Computed values

compound; symmetry; functional; atomic volume [Å³ per atom]; measured
BaHf2O5; C2/m; r2SCAN; 14.9; -
Ba2BiNbO6; R-3; r2SCAN; 15.8; -
monoclinic FeCaO3; -; r2SCAN+U; 10.7; -
Pt8Ni; I4/mmm; r2SCAN; 14.9; -
Ag3AsO4; C2/c; r2SCAN; 14.7; Ag3AsO4 (P-43n): volume = 14.31 Å³/atom (diffraction)
VAlLa3S7; P6_3; r2SCAN; 23.0; -
PtLi2O3; C2/m; r2SCAN; 9.3; -
Al2Ca3Ge3O12; Ia-3d; r2SCAN; 11.1; -
Sc2TeO6; P321; r2SCAN; 11.8; -
In4Se3; Pnnm; r2SCAN+rVV10; 27.7; -
Au2MgF8; P2_1/c; r2SCAN; 13.9; volume = 14.02 Å³/atom (diffraction)
AgLa3SiS7; P6_3; r2SCAN; 23.1; volume = 22.67 Å³/atom (293 K, diffraction)
Cr4CoZnO8; F-43m; r2SCAN+U; 10.3; -
Y3N2; R-3m; r2SCAN+rVV10; 18.3; -
A15 Nb3Sn; Pm-3n; r2SCAN; 18.6; volume = 18.49 Å³/atom (diffraction)
C-type FeP3O9; -; r2SCAN+U; 12.3; volume = 12.08 Å³/atom (diffraction)